Calculated properties

With PET-OMat-S (machine-learned potential), we obtain for Cl1 P1 Sr2 [R-3m] a ΔH_f of -1.8 eV per atom. With SevenNet-0 (machine-learned potential), we obtain for Al3 Ga1 Ta6 Zn2 [C2] a volume of 17 Å³ per atom. With DFT (LDA), we obtain for Ga2 Pt1 Zr1 [Cmcm] (remark: doubtful: it includes the strain energy of another functional's geometry) a ΔH_f of -0.8 eV per atom. With r2SCAN+D3(BJ)-ATM, we obtain for Ga1 Mg3 O6 Sc1 [R3m] a static dielectric constant ε_0 of 11. With hybrid DFT (HSE06), we obtain for Al4 As3 Sb1 [Pmm2] a calculated bandgap energy of 1.5 eV. Calculations on Ga2 Ta1 Ti4 V1 [I4/mmm] (-2% biaxial strain in the (001) plane) with r2SCAN+SOC yield a magnetization M of 0.1 Bohr magnetons per atom. With PET-OMat-S (machine-learned potential), we obtain for Ba2 Ir1 O6 Pt1 [Fm-3m] (remark: not the ground state) a VRH shear modulus G of 19.53 GPa, a VRH Young's modulus of 55.89 GPa, an elastic stiffness c11 of 136.8 GPa, an elastic stiffness c12 of 133.5 GPa, an elastic stiffness c44 of 57.42 GPa and a Poisson's ratio (Voigt–Reuss–Hill average) of 0.431. Calculations on Ag2ZnSnS4 [I-42m] (+1% biaxial strain in the (110) plane) with DFT (LDA) yield an elastic strain energy of 1.368 meV per atom and an avg. in-plane stress (+ = tension) of 1.109 GPa. Calculations on Bi1 Li1 S1 [P21/m] with optB88-vdW yield a ΔH_f of -0.8 eV per atom. Calculations on Cs2GeP2 [Ibam] (-1.2% biaxial strain in the (100) plane) with hybrid DFT (HSE06) yield a calculated direct gap E_g,dir of 2.404 eV, an elastic strain energy of 1.696 meV per atom and an avg. in-plane stress (+ = tension) of -0.665 GPa. With HSE06+D3, we obtain for Ca1 I4 Sr1 [P2/m] (+2% biaxial strain in the (100) plane, other dimensions held) a lowest zone-center optical phonon frequency (negative if imaginary) of 33.99 1/cm. Calculations on Cl1 H1 N2 Sr4 [R-3m] with DFT (r2SCAN) (remark: doubtful) yield a harmonic mean of the directional hole effective masses of 3.250 m_e. With OFR2, we obtain for TiSi [Cmcm] an electronic density of states near the Fermi level (within about 0.2 eV) of 0.378 states/eV per atom and an average band velocity magnitude at E_F of 3.273 10⁵ m/s. Calculations on Ca1 Mg1 S2 [P4/mmm] with LC-ωPBE yield a calculated bandgap energy of 8.1 eV. Calculations on rock-salt PbTe [Fm-3m] (+3.6% uniaxial strain along [111]) with GFN1-xTB (tight binding) yield a lowest zone-center optical phonon frequency (negative if imaginary) of -54.76 1/cm. With hybrid DFT (HSE06), we obtain for C1 N3 Ta1 Zr3 [Pmm2] a ΔH_f of -1.5 eV per atom. Calculations on Be1 Hg1 Se3 Zn1 [Imm2] with HSE12s yield a calculated bandgap energy of 1.8 eV. Calculations on 4H-gallium monoselenide (+2% uniaxial strain along [11-20]) with r2SCAN+D3(BJ) yield a volume of 25 Å³ per atom. As measured, unstrained GaSe (P63mc) has a volume of 24.41 Å³/atom (diffraction). Calculations on In2 S1 Sb2 Se2 Te3 [Pm] with r2SCAN+D3(BJ) yield an ω_max(Γ) of the simulation cell of 279.3 1/cm. With HSEsol, we obtain for vanadium disilicide [Cmcm] (on the lattice of TiSi2) a lowest zone-center optical phonon frequency (negative if imaginary) of 131.4 1/cm. With r2SCAN+SOC, we obtain for Ge7 Si3 [R3m] (+1% biaxial strain in the (0001) plane) an elastic strain energy of 2.629 meV per atom and an avg. in-plane stress (+ = tension) of 1.885 GPa. With hybrid DFT (HSE06), we obtain for Co1 Fe1 P2 Sr1 [I-4m2] a ΔH_f of -0.5 eV per atom. Calculations on Ca2Si3O8 [C2/m] (on the lattice of Ca2Ge3O8) with hybrid DFT (HSE06) yield a calculated bandgap energy of 5.6 eV. With DFT (r2SCAN), we obtain for CaAl2O4 [P21/m] (-2.4% uniaxial strain along [100]) a cell parameter a of 5.426 Å, a b-axis length of 3.790 Å, a lattice parameter c of 7.050 Å, a ρ_calc of 3.689 g/cc, an avg. NN distance r_NN of 1.928 Å and a min. O–1NN distance of 1.857 Å. In experiments on CaAl2O4 (P21/m), a = 5.556, b = 3.763, c = 7.056 Å (on the paper's own axes). In experiments on unstrained CaAl2O4 (orthorhombic), the density is 2.98 g/cm³ (single crystal). Calculations on rock-salt magnesium selenide (-2.25% uniaxial strain along [111]) with DFT (LDA) yield an elastic strain energy of 3.692 meV per atom and a σ (uniaxial, tension positive) of -2.532 GPa. With DFT (r2SCAN), we obtain for Ru1 Ta2 [Fmmm] an electronic density of states near the Fermi level (within about 0.4 eV) of 0.771 states/eV per atom. Calculations on magnesium fluorotitanate [C2/m] with DFT (PBEsol) yield a mean clamped-ion dielectric constant of 2.236 and an orientationally averaged refractive index in the long-wavelength limit of 1.496. With DFT (PBEsol), we obtain for C2 N1 O3 Y6 [C2/m] (at 2 GPa) an electronic density of states near the Fermi level (within about 0.4 eV) of 0.133 states/eV per atom. With vdW-DF-cx, we obtain for Al1 Co2 Ga1 [P4/mmm] a ΔH_f of -0.5 eV per atom. With SOGGA11, we obtain for K2 O4 Si1 Sr1 [I-42m] (remark: doubtful) a harmonic mean of the directional hole effective masses of 4.721 m_e. With r2SCAN+rVV10, we obtain for Ni1 Si2 V2 [Immm] a volume of 12 Å³ per atom. Calculations on Al1 Cu1 Ga1 O4 [Imma] with SOGGA yield an electronic density of states near the Fermi level (within about 0.4 eV) of 0.462 states/eV per atom, a spin polarisation of the electronic states near the Fermi level of -68.86 % and a largest atomic spin magnetic moment of 0.624 Bohr magnetons.